Simulation summary

Compound; Symmetry; Case; measured; Method; Volume [Å³ per atom]
Fe₂Si₃; P3̄m1; -; -; r²SCAN; 11.6
Sr₃Ga₂O₆; R3̄; -; -; HSE06; 16.2
MgAuO2; Cmmm; -; -; r²SCAN; 12.0
SrSb3O6; R-3; -; -; r²SCAN; 15.1
Ga₃AlN₄; P3m1; -; -; r²SCAN; 11.1
Ir₅Pt₄; I4/mmm; -; -; r²SCAN; 14.7
K6CdTe4; P63mc; -; -; r²SCAN+rVV10; 39.3
Er₃Au₃Sb₄; I4̄3d; -; -; r²SCAN+rVV10; 23.4
KCuSe₂; P4̄2₁m; non-spin-polarized; -; rev-vdW-DF2; 28.4
Nb₂Mn₃Ir; P6₃/mmc; -; -; r²SCAN; 14.9
Gd2CuO4; I4/mmm; -; volume = 12.75 Å³/atom (diffraction); r²SCAN+U; 12.8
LaGaTe₂; Pmc2₁; -; -; r²SCAN+rVV10; 31.1
PrSbTe; P4/nmm; -; -; r²SCAN+rVV10; 30.2
LaCuTe2; P3m1; -; -; r²SCAN; 30.8
rocksalt barium polonide; -; -; -; r²SCAN+rVV10; 45.7
AlTi₄N₃; P6₃/mmc; -; volume = 11.33 Å³/atom (diffraction); r²SCAN; 11.2
MgGeTeO₆; P3̄1c; -; -; r²SCAN; 10.8
Na₃Mn₂Cl₈; C2/m; -; -; r²SCAN+U+rVV10; 23.1
Mg₃Se₂S; Cc; -; -; r²SCAN; 24.9
Sc₄GeTe₃; P2/c; -; -; r²SCAN; 24.6
Ni₃PdSi₄; P2₁/m; -; -; r²SCAN; 12.6
GdPb3; Pm-3m; -; volume = 28.13 Å³/atom (diffraction); r²SCAN; 28.8
ZnMoTeO₆; P2₁2₁2; -; volume = 13.16 Å³/atom (293 K, diffraction); r²SCAN+rVV10; 12.9
D022 HfAl3; I4/mmm; -; -; r²SCAN; 17.0
BaMnPF; P4/nmm; -; volume = 20.75 Å³/atom (293 K, diffraction); r²SCAN; 20.7
V₃W₅; P4/mmm; -; -; r²SCAN; 14.8
Sm₂MgPtO₆; P2₁/c; -; -; r²SCAN; 11.9
La3HgO2; C2/m; -; -; r²SCAN; 26.8
La₅S₄Br; R3̄m; -; -; rev-vdW-DF2; 25.6
Y₆C₂O₂N; C2/m; -; -; HSE06; 16.6
Li2BaMg2Ge2; R-3m; -; volume = 22.88 Å³/atom (298 K, diffraction); rev-vdW-DF2; 22.6
CuZn₂AlTe₄; I4̄2m; -; -; r²SCAN+rVV10; 27.6